Simulation summary

GeSi5 in P3m1, no. 156, neutral Ge vacancy defect (site 2 of 2), 48-site supercell by DFT (PBE) (remark: doubtful) => net spin magnetic moment per cell 0.222 Bohr magnetons, maximum local spin moment 0.026 Bohr magnetons
YCl3 in C2/m, sheet, 1 layer by optB86b-vdW => electron affinity 3.47 eV
Sb2Te3, atomically thin sheet by DFT (PBE) => ionisation energy 5.02 eV
rocksalt PbTe in Fm-3m, no. 225 by GFN1-xTB (tight binding) => volume per atom 30.1 Å3/atom [expt.: volume = 29.18 Å³/atom (diffraction)]
TiIrO4 (titanium iridium oxide) in Cmmm, no. 65, neutral O vacancy defect (next to 2 Ir and 1 Ti), relative to the pure elements, supercell of 24 atoms by MACE-MPA-0 (machine-learned potential) => energy of formation 3.39 eV
Ir-Ni-Cu compound IrNi2Cu in Pmmm, no. 47, (110)-oriented surface, 8.4 Å thin film by DFT (PBEsol) => work function φ 5.32 eV
Ge2SiN4 in I-42d, neutral Li interstitial, 28-atom cell, from the pure elements by DFT (PBEsol) => energy of formation 2.64 eV
alpha-MoB2 in P6/mmm by DFT (PBEsol) => c-axis resistivity–mean free path product 4.558 10⁻¹⁶ Ω m²